Computed values

- KVO(PO4) (space group P212121): r²SCAN+U cell volume per atom 14.7 Å³ per atom; vs expt.: KVO(PO4) (Pna21): volume 13.35 Å³/atom (diffraction)
- CrIn₄Cl₆ (space group P4/mnc): r²SCAN+U+rVV10 cell volume per atom 26.9 Å³ per atom